Simulation summary

When rock-salt CsCl is calculated with PBEsol, the Hill shear modulus is 6.65 GPa, the polycrystalline Young's modulus (Hill) is 17.36 GPa, the C11 is 34.08 GPa, the C12 is 5.20 GPa and the C44 is 3.72 GPa. Experiment gives CsCl (CsCl type, Pm-3m) a shear modulus of 9.91 GPa (293 K, Hill average from single-crystal constants, ultrasonic pulse). Experiment gives CsCl (cubic, Pm-3m) a Young's modulus of 25 GPa (293 K, polycrystal average from single-crystal data).
We ran PET-OMAD-S (machine-learned potential) on MgSr in Pm-3m and found that its Hill shear modulus is 11.81 GPa, its polycrystalline Young's modulus (Hill) is 29.57 GPa, its C11 is 27.48 GPa, its C12 is 16.03 GPa, its C44 is 19.10 GPa and its VRH Poisson's ratio is 0.252.
We ran PET-OMAD-S (machine-learned potential) on Na2BrCl in P4/mmm and found that its Hill shear modulus is 13.57 GPa, its polycrystalline Young's modulus (Hill) is 33.98 GPa, its highest Gamma-point phonon wavenumber of the calculated cell is 179.4 cm⁻¹, its ΔH_mix relative to NaCl (Fm-3m) and NaBr (Fm-3m) is 11.22 meV atom⁻¹, its VRH Poisson's ratio is 0.252 and its longitudinal sound speed in the polycrystalline material is 3.845 km/s.
We ran PET-OMat-S (machine-learned potential) on trigonal Ti2NbCN2 in P3m1 and found that its Hill shear modulus is 149.3 GPa, its polycrystalline Young's modulus (Hill) is 377.1 GPa, its C11 is 461.5 GPa, its C12 is 160.1 GPa, its C13 is 178.2 GPa and its C33 is 427.9 GPa.
When tetragonal LaSn2Pb in P4/mmm is calculated with PBEsol, the Hill shear modulus is 29.10 GPa, the polycrystalline Young's modulus (Hill) is 75.09 GPa, the highest Gamma-point phonon wavenumber of the calculated cell is 139.4 cm⁻¹, the ΔH_mix relative to LaPb3 (Pm-3m) and LaSn3 (Pm-3m) is 6.842 meV atom⁻¹, the VRH Poisson's ratio is 0.290 and the longitudinal sound speed in the polycrystalline material is 3.341 km/s.
We ran LDA on villiaumite (NaF) and found that its Hill shear modulus is 37.08 GPa, its polycrystalline Young's modulus (Hill) is 92.63 GPa, its C11 is 135.0 GPa, its C12 is 24.77 GPa and its C44 is 28.29 GPa. In experiments on NaF (Fm-3m), the shear modulus is 31 GPa (cubic, polycrystal, 293 K), the Young's modulus is 76 GPa, the C11 is 97.3 GPa (298 K, ultrasonic pulse superposition), the C12 is 24.4 GPa (rock-salt) and the C44 is 28 GPa (300 K).
We ran PBEsol on monoclinic LaNbO4 (at 12 GPa) and found that its Hill shear modulus is 69.95 GPa, its polycrystalline Young's modulus (Hill) is 186.6 GPa, its VRH Poisson's ratio is 0.334, its longitudinal sound speed in the polycrystalline material is 6.554 km/s and its polycrystalline transverse sound velocity is 3.274 km/s.
When brucite (MgH2O2) (at 3 GPa) is calculated with PBE+D3(BJ), the Hill shear modulus is 51.04 GPa, the polycrystalline Young's modulus (Hill) is 124.7 GPa, the C11 is 183.8 GPa, the C12 is 55.52 GPa and the C13 is 26.78 GPa. When MgH2O2 (P-3m1) at ambient pressure is measured, the shear modulus is 33.4 GPa (Brillouin elastic constants). When MgH2O2 (brucite (CdI2-type, trigonal), P-3m1) at ambient pressure is measured, the C12 is 44.4 GPa (single crystal, 300 K, Brillouin spectroscopy). When MgH2O2 (brucite, trigonal, P-3m1) at ambient pressure is measured, the C11 is 156.7 GPa (single crystal, 300 K, Brillouin scattering) and the C13 is 12 GPa (single crystal, 300 K, Brillouin scattering).
When HfZrCN in P3m1 is calculated with MACE-MPA-0 (machine-learned potential), the Hill shear modulus is 134.1 GPa, the polycrystalline Young's modulus (Hill) is 339.4 GPa, the C11 is 466.6 GPa, the C12 is 167.0 GPa, the C13 is 103.8 GPa and the C33 is 488.8 GPa.
We ran PBEsol on O3-NaRhO2 (+3% biaxial strain in the (11-20) plane) and found that its Hill shear modulus is 60.50 GPa, its polycrystalline Young's modulus (Hill) is 152.6 GPa, its elastic strain energy is 13.52 meV atom⁻¹, its avg. in-plane stress (+ = tension) is 6.618 GPa and its VRH Poisson's ratio is 0.261.
We ran PET-OMat-S (machine-learned potential) on cubic NaLi2As in Fm-3m and found that its Hill shear modulus is 24.05 GPa, its polycrystalline Young's modulus (Hill) is 58.19 GPa, its C11 is 58.71 GPa, its C12 is 20.78 GPa, its C44 is 28.19 GPa and its VRH Poisson's ratio is 0.210.
We ran PET-OMAD-S (machine-learned potential) on LiGaSe2 in I-42d and found that its Hill shear modulus is 16.44 GPa, its polycrystalline Young's modulus (Hill) is 43.01 GPa, its C11 is 52.06 GPa, its C12 is 24.48 GPa, its C13 is 33.15 GPa and its C33 is 52.29 GPa.
When α-GeTe in R3m (+1% biaxial strain in the (0001) plane) is calculated with PBEsol, the Hill shear modulus is 30.22 GPa, the polycrystalline Young's modulus (Hill) is 73.19 GPa, the C11 is 101.1 GPa, the C12 is 16.85 GPa and the C13 is 24.72 GPa. Experiment gives unstrained GeTe (R3m) a shear modulus of 23.4 GPa (ultrasonic pulse-echo time of flight). Experiment gives unstrained GeTe (rhombohedral, R3m) a Young's modulus of 58.5 GPa (ceramic, 300 K, derived from ultrasonic sound velocities).
We ran PBEsol on cubic ordered PbTe0.25S0.75 in Pm-3m and found that its Hill shear modulus is 30.09 GPa, its polycrystalline Young's modulus (Hill) is 76.58 GPa, its highest Gamma-point phonon wavenumber of the calculated cell is 125.5 cm⁻¹, its VRH Poisson's ratio is 0.272, its longitudinal sound speed in the polycrystalline material is 3.493 km/s and its polycrystalline transverse sound velocity is 1.953 km/s.
When fcc Ag is calculated with PET-OMAD-S (machine-learned potential), the Hill shear modulus is 40.62 GPa, the polycrystalline Young's modulus (Hill) is 108.8 GPa, the C11 is 148.2 GPa, the C12 is 94.60 GPa, the C44 is 53.71 GPa and the VRH Poisson's ratio is 0.339. Measurements on it find a shear modulus of 27 GPa, a Young's modulus of 83 GPa (fcc), a C11 of 124 GPa (A1, single crystal, 298 K, adiabatic), a C12 of 91.5 GPa (single crystal, 293 K, ultrasonic), a C44 of 43.7 GPa (single crystal) and a Poisson's ratio of 0.37 (fcc, 298 K).
We ran PBEsol on tetragonal KLiSe in P4/nmm and found that its Hill shear modulus is 16.24 GPa, its polycrystalline Young's modulus (Hill) is 40.37 GPa, its C11 is 53.04 GPa, its C12 is 10.16 GPa and its C13 is 17.59 GPa.
We ran PBEsol on zinc-blende GaP and found that its Hill shear modulus is 52.68 GPa, its polycrystalline Young's modulus (Hill) is 130.9 GPa, its C11 is 134.0 GPa, its C12 is 59.78 GPa and its C44 is 66.64 GPa. In the lab, GaP (F-43m) shows a shear modulus of 56 GPa (polycrystal, 298 K), a Young's modulus of 140 GPa, a C11 of 141 GPa, a C12 of 62.5 GPa (cubic, single crystal) and a C44 of 70.47 GPa (single crystal, 300 K).
We ran PBEsol on rock-salt NaI and found that its Hill shear modulus is 9.10 GPa, its polycrystalline Young's modulus (Hill) is 23.18 GPa, its C11 is 35.89 GPa, its C12 is 7.57 GPa, its C44 is 6.72 GPa and its VRH Poisson's ratio is 0.273. When it is measured, the shear modulus is 8.59 GPa, the Young's modulus is 22 GPa, the C11 is 30.25 GPa (NaCl structure, single crystal, 298 K, adiabatic, ultrasonic), the C12 is 8.8 GPa (295 K), the C44 is 7.34 GPa (rocksalt) and the Poisson's ratio is 0.28 (single crystal, 300 K, isotropic average of handbook single-crystal elastic constants).
We ran PET-MAD-S 1.6 (machine-learned potential) on cubic WRu2In in Fm-3m (on the lattice of WRu2Al) and found that its Hill shear modulus is 83.28 GPa, its polycrystalline Young's modulus (Hill) is 231.3 GPa, its C11 is 394.3 GPa, its C12 is 323.3 GPa, its C44 is 145.6 GPa and its VRH Poisson's ratio is 0.389.
We ran PBE on NaCl-type CaS and found that its Hill shear modulus is 39.26 GPa, its polycrystalline Young's modulus (Hill) is 95.81 GPa, its C11 is 123.6 GPa, its C12 is 23.78 GPa and its C44 is 33.41 GPa.
We ran PET-OMAD-S (machine-learned potential) on ScAu4 in I4/m and found that its Hill shear modulus is 46.16 GPa, its polycrystalline Young's modulus (Hill) is 124.9 GPa, its C11 is 184.7 GPa, its C12 is 116.7 GPa, its C13 is 122.2 GPa and its C33 is 185.3 GPa.
We ran PET-OMAD-S (machine-learned potential) on alpha-Mg3Sb2 (at 3 GPa) and found that its Hill shear modulus is 23.94 GPa, its polycrystalline Young's modulus (Hill) is 62.95 GPa, its C11 is 88.85 GPa, its C12 is 49.15 GPa, its C13 is 35.50 GPa and its C33 is 91.60 GPa. When Mg3Sb2 (P-3m1) at ambient pressure is measured, the shear modulus is 15.7 GPa (resonant ultrasound spectroscopy) and the Young's modulus is 41 GPa (approximate value).
When B1 NaBr is calculated with PBE, the Hill shear modulus is 11.24 GPa, the polycrystalline Young's modulus (Hill) is 28.25 GPa, the C11 is 38.42 GPa, the C12 is 9.87 GPa and the C44 is 9.57 GPa. In experiments on it, the shear modulus is 11.6 GPa, the Young's modulus is 29 GPa, the C11 is 40.12 GPa (NaCl structure, single crystal, 298 K, adiabatic, ultrasonic), the C12 is 10.13 GPa (single crystal, 298 K) and the C44 is 9.98 GPa (cubic, single crystal, 300 K).
When trigonal AgCuAl in P3m1 is calculated with EAM (force field), the Hill shear modulus is 37.22 GPa, the polycrystalline Young's modulus (Hill) is 101.2 GPa, the C11 is 180.6 GPa, the C12 is 95.32 GPa, the C13 is 84.28 GPa and the C33 is 192.5 GPa.
We ran PBEsol on cubic KTaO3 (at 6 GPa) and found that its Hill shear modulus is 136.7 GPa, its polycrystalline Young's modulus (Hill) is 342.3 GPa, its C11 is 511.9 GPa, its C12 is 89.61 GPa and its C44 is 101.4 GPa. When KTaO3 (Pm-3m) at ambient pressure is measured, the shear modulus is 124 GPa and the Young's modulus is 316 GPa. When KTaO3 (cubic perovskite, Pm-3m) at ambient pressure is measured, the C44 is 99 GPa (single crystal, Brillouin scattering). When KTaO3 (cubic, Pm-3m) at ambient pressure is measured, the C11 is 431 GPa (single crystal, 298 K) and the C12 is 103 GPa (single crystal, 298 K).
We ran PBE on tetragonal HfSiC2 in P-4m2 and found that its Hill shear modulus is 48.31 GPa, its polycrystalline Young's modulus (Hill) is 132.6 GPa, its C11 is 325.4 GPa, its C12 is 61.27 GPa, its C13 is 125.8 GPa and its C33 is 286.2 GPa.
We ran PET-OMAD-S (machine-learned potential) on tetragonal Ni2ZrSi2 in I4/mmm and found that its Hill shear modulus is 67.06 GPa, its polycrystalline Young's modulus (Hill) is 177.5 GPa, its C11 is 231.3 GPa, its C12 is 105.8 GPa, its C13 is 147.8 GPa and its C33 is 259.7 GPa.
We ran PBEsol on RuSe2 in Pa-3 (at 1.5 GPa) and found that its Hill shear modulus is 104.7 GPa, its polycrystalline Young's modulus (Hill) is 260.1 GPa, its C11 is 358.2 GPa, its C12 is 73.73 GPa and its C44 is 85.07 GPa.
When rock-salt MgS is calculated with PBE, the Hill shear modulus is 51.95 GPa, the polycrystalline Young's modulus (Hill) is 126.3 GPa, the C11 is 139.5 GPa, the C12 is 41.41 GPa, the C44 is 54.00 GPa and the VRH Poisson's ratio is 0.216.
When trigonal TaSiC2 in P3m1 is calculated with PET-MAD-S 1.6 (machine-learned potential), the Hill shear modulus is 110.5 GPa, the polycrystalline Young's modulus (Hill) is 281.7 GPa, the C11 is 366.5 GPa, the C12 is 92.45 GPa, the C13 is 137.8 GPa and the C33 is 421.4 GPa.
We ran PBEsol on orthorhombic TiO2 in Pnma and found that its Hill shear modulus is 23.74 GPa, its polycrystalline Young's modulus (Hill) is 63.43 GPa, its E − E_anatase is 54.15 meV atom⁻¹, its VRH Poisson's ratio is 0.336 and its longitudinal sound speed in the polycrystalline material is 5.994 km/s. Measurements on TiO2 (phase not stated) find a Poisson's ratio of 0.28 (polycrystal, 298 K) and a longitudinal speed of sound of 9.15 km/s (298 K). Measurements on TiO2 (tetragonal) find a shear modulus of 113 GPa (293 K, polycrystal average from single-crystal data) and a Young's modulus of 283 GPa.
When rock-salt RbH in Fm-3m is calculated with PET-OMAD-S (machine-learned potential), the Hill shear modulus is 9.05 GPa, the polycrystalline Young's modulus (Hill) is 22.69 GPa, the C11 is 30.86 GPa, the C12 is 7.51 GPa, the C44 is 7.63 GPa and the VRH Poisson's ratio is 0.253.